With r2SCAN, we obtain for La₅Sc₄Ag₄ (I4/m, no. 87) an average volume per atom of 28.1 Å^3/atom.

With r2SCAN+U, we obtain for CoCrWO₆ (P4₂nm, no. 102) an average volume per atom of 10.0 Å^3/atom.

With r2SCAN+rVV10, we obtain for La₃CSe₂ (Fddd, no. 70) an average volume per atom of 25.7 Å^3/atom.

With r2SCAN, we obtain for La₅O₄F₇ (C2, no. 5) an average volume per atom of 15.4 Å^3/atom.

With r2SCAN, we obtain for MgPd₄Zn₃ (P4/mmm, no. 123) an average volume per atom of 14.3 Å^3/atom.

Calculations on La₅As₄S (I4/mmm, no. 139) with r2SCAN+rVV10 yield an average volume per atom of 28.6 Å^3/atom.

Calculations on Mg₈RuIn₂ (Immm, no. 71) with r2SCAN yield an average volume per atom of 21.2 Å^3/atom.

With r2SCAN+rVV10, we obtain for Rb₄IBr₃ (I4/mmm, no. 139) an average volume per atom of 42.5 Å^3/atom.

Calculations on Sr₃Pd₂Sn₃ (Cmcm, no. 63) with r2SCAN yield an average volume per atom of 27.6 Å^3/atom.

With r2SCAN, we obtain for AcRh₃Sn₂ (P6/mmm, no. 191) an average volume per atom of 20.6 Å^3/atom.

With r2SCAN, we obtain for Ba3YAl2O8 (P2/c) an average volume per atom of 15.9 Å^3/atom.

Calculations on Ba2MnSi2O7Cl (P4bm) with r2SCAN+U yield an average volume per atom of 15.2 Å^3/atom. Experimentally, it has a volume of 14.99 Å³/atom (300 K, diffraction).

Calculations on Ba8Si6Bi (Pbcn) with r2SCAN yield an average volume per atom of 35.3 Å^3/atom.

Calculations on YScAs2 (R-3m) with r2SCAN yield an average volume per atom of 22.6 Å^3/atom.

Calculations on La₃Ni₂Sn₄ (C2/m, no. 12) with r2SCAN yield an average volume per atom of 26.4 Å^3/atom.

With r2SCAN, we obtain for PrFe₄P₁₂ (Im-3, no. 204) an average volume per atom of 13.9 Å^3/atom. Experimentally, it has a volume of 14.03 Å³/atom (diffraction).

With r2SCAN+U, we obtain for Ca2FeTaO6 (P21/m) an average volume per atom of 11.7 Å^3/atom.

With r2SCAN, we obtain for Cs2AgGa3F12 (R-3m) an average volume per atom of 15.9 Å^3/atom.

With r2SCAN, we obtain for Ba₂MgSbO₆ (R-3m, no. 166) an average volume per atom of 14.4 Å^3/atom.

With r2SCAN, we obtain for Sc3Ni2 (R-3) an average volume per atom of 18.0 Å^3/atom.

Calculations on NaCa3SbO6 (R-3c) with r2SCAN yield an average volume per atom of 13.0 Å^3/atom.

With r2SCAN+U, we obtain for Pb2V3O9 (Cc) an average volume per atom of 13.7 Å^3/atom. When Pb2V3O9 (P1) is measured, the volume is 13.55 Å³/atom (293 K, diffraction).

With r2SCAN, we obtain for Sr₅Zn₆ (Cmmm, no. 65) an average volume per atom of 29.7 Å^3/atom.

With r2SCAN+rVV10, we obtain for Ca₃PuTe₄ (P4/mmm, no. 123) an average volume per atom of 31.9 Å^3/atom.